First-principles data

With RPBE, we obtain for Ge3Ni8Si (Imm2) (at 6 GPa) a density of states within about 0.4 eV of the Fermi level of 0.521 states/eV per atom.
Calculations on alpha-quartz silicon(IV) oxide (P3221) (+0.8% biaxial strain in the (0001) plane) with DFT-LDA yield an energy relative to the unstrained cell of 0.260 meV/atom and a mean in-plane stress, positive in tension of 0.679 GPa.
With GGA-PBEsol, we obtain for HfSiO4 (hafnium(IV) silicate) (I-4m2) a formation energy of -2.94 eV/atom. As measured, HfSiO4 (I41/amd) has a formation enthalpy of -2050 kJ/mol (powder, 298 K, drop solution calorimetry).
Calculations on Ag3CoIn2O6 (C2/m) (on the lattice of Na3In2CoO6) with r2SCAN meta-GGA yield a mean distance to the nearest neighbour of 2.077 Å and a mean distance from the Ag site to its 6 nearest neighbours of 2.452 Å.